Computed values

tetragonal SrGeN2(110) surface [I-42d, tetragonal], 8.0 Å slab; PET-OMat-S (machine-learned potential); surface energy: 0.96 J/m²
theta-aluminum(III) oxide(001) surface, 10.9 Å slab; DFT (PBEsol); ionization potential (IP): 6.63 eV
Sc5As4Se [I4/m], (110) surface, 12.1 Å film; DFT (PBEsol); near-Fermi-level density of states (DOS, window half-width ≈ 0.2 eV): 0.218 states/eV per atom
rhombohedral In4Al3P6As [R3m, rhombohedral], Sn_In defect (site 1 of 4), substituted fraction x = 1/12; r2SCAN meta-GGA; ΔE_sub: 1.59 eV
γ-pentaniobium trisilicide, Sb_Nb defect (8-fold site), substituted fraction x = 1/20; DFT (PBEsol); near-Fermi-level density of states (DOS, window half-width ≈ 0.4 eV): 0.707 states/eV per atom
tetragonal LiCuAl2Se4 [I-42m, tetragonal]; r2SCANh; atomic volume: 22.0 Å^3/atom
tetragonal AuAl [P4/nmm, tetragonal]; vdW-DF-cx (remark: doubtful: it includes the strain energy of another functional's geometry); ΔE_f: -0.38 eV atom⁻¹; vs measured: AuAl (phase not stated): formation enthalpy = -77.4 kJ/mol (assumed ordered)
MgMnF4 [C2/c], (001) surface, 3.6 Å film; r2SCAN meta-GGA; surface energy: 0.56 J/m²
cubic NbPdCu4 [F-43m, cubic]; HSEsol; near-Fermi-level density of states (DOS, window half-width ≈ 0.4 eV): 0.400 states/eV per atom
hexagonal WCo5(10-10) surface [P-62m, hexagonal], 11.3 Å slab; DFT (PBEsol); net magnetization: 0.74 Bohr magnetons per atom
orthorhombic selenium monosulfide [P2_12_12_1, orthorhombic], As_S defect (site 2 of 2), substituted fraction x = 1/16; r2SCAN+D3(BJ); ΔE_sub: 0.61 eV
rhombohedral GaGeSb [R-3m, rhombohedral]; DFT (PBEsol) (remark: without LO-TO splitting); highest-frequency Γ mode without LO–TO splitting: 248 cm⁻¹
Ti3PtSi4 [Pm], neutral Ti-on-Pt antisite, 32-atom cell; r2SCAN meta-GGA; near-Fermi-level density of states (DOS, window half-width ≈ 0.4 eV): 0.532 states/eV per atom
monoclinic TiWNi2Si2 [P2_1/m, monoclinic], Cu_Ni defect (site 2 of 2), substituted fraction x = 1/8; optB86b-vdW; near-Fermi-level density of states (DOS, window half-width ≈ 0.4 eV): 0.597 states/eV per atom
cubic Cs2TaI6(111) surface [Fm-3m, cubic], 19.7 Å slab; DFT (PBEsol); calculated band gap: 0.00 eV
orthorhombic InAlAs2 [Amm2, orthorhombic], Sn_In defect (8-fold site), substituted fraction x = 1/12; DFT (PBEsol); near-Fermi-level density of states (DOS, window half-width ≈ 0.4 eV): 0.334 states/eV per atom
In2SeS, neutral V_Se defect in a sheet, cell size N_atoms = 32; DFT (PBEsol) (remark: doubtful); ionization potential (IP): 5.72 eV
PbSb2O6-type manganese(II) antimonate; HSE12s; net magnetization: 0.56 Bohr magnetons per atom; vs measured: saturation moment per atom = 0.5444 μB (powder, in a saturating field, 2.4 K, pulsed-field magnetisation up to 25 T)
rhombohedral SrMg2Zn2In2(11-20) surface [R-3m, rhombohedral], 9.2 Å slab; r2SCAN+D3(BJ)+SOC; near-Fermi-level density of states (DOS, window half-width ≈ 0.2 eV): 0.423 states/eV per atom
hexagonal LaPd2Al3 [P6/mmm, hexagonal], Ni_Pd defect, substituted fraction x = 1/12; MACE-MPA-0 (machine-learned potential); ΔE_sub: 0.84 eV
rhombohedral SrAu6Si(10-10) surface [R-3m, rhombohedral], 3.9 Å slab; r2SCAN+rVV10 (remark: doubtful: it includes the strain energy of another functional's geometry); surface energy: 0.95 J/m²
alpha-osmium tetraphosphide(010) surface, 9.3 Å slab; DFT (PBEsol); electron affinity: 5.11 eV
orthorhombic Rh3Ti [Pmmn, orthorhombic]; r2SCAN meta-GGA; unit-cell parameter a: 4.347 angstrom; unit-cell edge length b: 5.479 angstrom; cell length c: 4.732 angstrom; D_calc: 10.51 g/cm3; mean nearest-neighbor separation: 2.672 angstrom; average bond length from Ti to its 12 closest atoms: 2.713 angstrom; vs measured: Rh3Ti (Pm-3m): density = 10.51 g/cm³
tetragonal Sr2CoOsO6(100) surface, 8.2 Å slab; r2SCAN+rVV10; net magnetization: 0.62 Bohr magnetons per atom
tetragonal In2GaSb3 [P-4m2, tetragonal]; HSE06 hybrid DFT; calculated band gap: 0.26 eV
tetragonal MnRh2Ga4 [P4/mmm, tetragonal], neutral Ga_Rh defect (site 1 of 2), 28-atom simulation cell, with respect to the elemental phases; MACE-MPA-0 (machine-learned potential); formation energy: 1.66 eV
trigonal NbWMn4(10-10) surface [P-3m1, trigonal], 12.2 Å slab; r2SCAN meta-GGA (remark: doubtful: it includes the strain energy of another functional's geometry); surface energy: 3.38 J/m²
monoclinic CaVAs2O8(100) surface [C2/m, monoclinic], 8.0 Å slab; HSEsol; electron affinity: 6.13 eV
MnCo4Ge6 [I-42m]; HSE06 hybrid DFT (remark: doubtful: it includes the strain energy of another functional's geometry); ΔE_f: -0.02 eV atom⁻¹
L11 PdAg [R-3m]; HSE06 hybrid DFT; near-Fermi-level density of states (DOS, window half-width ≈ 0.4 eV): 0.304 states/eV per atom
tetragonal TiTaNb2Co8 [P-4m2, tetragonal], neutral Nb_Co defect (site 2 of 2), 24-atom simulation cell, with respect to the elemental phases; MACE-MPA-0 (machine-learned potential); formation energy: 0.84 eV
rhombohedral Zr2Ni3Sn2(11-20) surface [R3m, rhombohedral], 10.9 Å slab; r2SCAN meta-GGA; surface energy: 1.70 J/m²